First-principles data

formula; space group; system; theory; remark; result; experiment
B2 ruthenium monoaluminide; -; +1.5% biaxial strain in the (001) plane; CHGNet 0.3.0 (machine-learned potential); -; "E_strained − E_unstrained 3.932 meV per atom; average in-plane stress (tensile positive) 3.181 GPa"; -
Na2CdSe2; Ibam; on the lattice of Na2ZnSe2; DFT-PBEsol; -; "average nearest-neighbor distance 2.689 angstrom; ⟨d⟩ from the Cd site to its 4 NNs 2.628 angstrom"; -
BaSrTiSnO₆; Pmmm; at 5 GPa; PET-OMat-S+D3(BJ) (machine-learned potential); -; atomic volume 12.9 Å^3/atom; -
sodium yttrium oxide; I4₁/amd; -; DFT-PBE; doubtful; lowest ω_opt(Γ) (< 0 if imaginary) 69.23 1/cm; -
SiO2; P6322; -; DFT-PBEsol; -; calculated band-gap energy 5.49 eV; SiO2 (phase not stated): band gap 9.0 eV (300 K)
Nb₄Se₃; R3̄m; -; SCAN; -; average DOS within approximately ±0.2 eV of the Fermi level 0.692 states/eV per atom; -
Janus SnSSe; -; at 1.5 GPa; PET-OMAD-S+D3(BJ) (machine-learned potential); -; atomic volume 21.5 Å^3/atom; -
BaPbHf₂O₆; P4/mmm; +2.25% biaxial strain in the (110) plane, other dimensions held; DFT-PBEsol; doubtful; "harmonic mean of the directional hole effective masses 1.570 mₑ; E_strained − E_unstrained 16.80 meV per atom"; -
Pd₃Cd₇; Im3̄m; -; PET-OMat-S (machine-learned potential); -; K0 61 GPa; -
Lu₄Bi₃P; Pm3̄m; -; PET-MAD-S 1.6 (machine-learned potential); -; K0 63 GPa; -
LiAg₇; Fm3̄m; +1.5% shear strain between [001] and [110]; PBE+rVV10L; doubtful: the k-mesh, or the interpolation on it, may be too coarse; average DOS within approximately ±0.2 eV of the Fermi level 0.294 states/eV per atom; -
ordered Hf₀.₅Zr₀.₅N; P6̄m2; -1.6% biaxial strain in the (0001) plane; TPSS; -; average DOS within approximately ±0.2 eV of the Fermi level 0.266 states/eV per atom; -
TaNb₃As₂Sb₂; Cm; -; DFT-PBEsol; -; atomic volume 18.9 Å^3/atom; -
WPdSi; Pnma; +2% biaxial strain in the (001) plane; DFT-PBE; -; "average DOS within approximately ±0.4 eV of the Fermi level 0.505 states/eV per atom; E_strained − E_unstrained 9.261 meV per atom; average in-plane stress (tensile positive) 4.916 GPa"; -
CoAsP₃; C2/c; -; DFT-PBE; -; "cell length a 5.325 angstrom; cell length b 10.68 angstrom; c 11.27 angstrom; β angle of the conventional unit cell 91.70 degrees"; -
Ba₂OS; R3̄m; -1% biaxial strain in the (0001) plane; PET-OMat-S (machine-learned potential); -; atomic volume 27.0 Å^3/atom; -
ZnTlGaO₄; R3m; at 3 GPa; DFT-PBE; -; calculated band-gap energy 0.54 eV; -
hexagonal lanthanum oxysulphide; P3̄m1; +1.5% biaxial strain in the (0001) plane; DFT-PBE; -; "E_strained − E_unstrained 4.339 meV per atom; average in-plane stress (tensile positive) 2.385 GPa"; -
ordered Ge₀.₆₂₅Si₀.₃₇₅; P3m1; +0.5% biaxial strain in the (0001) plane; GFN1-xTB (tight binding); -; atomic volume 23.6 Å^3/atom; -
1T-TaSe2; P-3m1; +1% biaxial strain in the (0001) plane; DFT-PBEsol; -; calculated band-gap energy 0.00 eV; unstrained TaSe2 (2H, P63/mmc): band gap 0 eV (a metal, no gap)
NbRu3O8; Cmmm; -1.5% uniaxial strain along [100]; DFT-PBE; -; "cell length a 6.582 angstrom; cell length b 6.731 angstrom; c 5.932 angstrom; ρ 6.622 g/cm3; average nearest-neighbor distance 1.968 angstrom; shortest center-to-vertex distance in the Ru coordination polyhedron 1.893 angstrom"; -
TaV2; Fd-3m; on the lattice of ZrV2; DFT-PBE; -; calculated band-gap energy 0.00 eV; unstrained TaV2 (C-15, Fd-3m): band gap 0 eV (a metal, no gap)
Sr₂RuNbO₆; P4/mmm; -; SevenNet-0 (machine-learned potential); -; heat of formation -2.36 eV atom⁻¹; -
manganese thiochromite; C2/m; -1.2% uniaxial strain along [010]; CHGNet 0.3.0 (machine-learned potential); -; atomic volume 17.5 Å^3/atom; unstrained MnCr2S4 (Fd-3m): volume 18.45 Å³/atom (diffraction)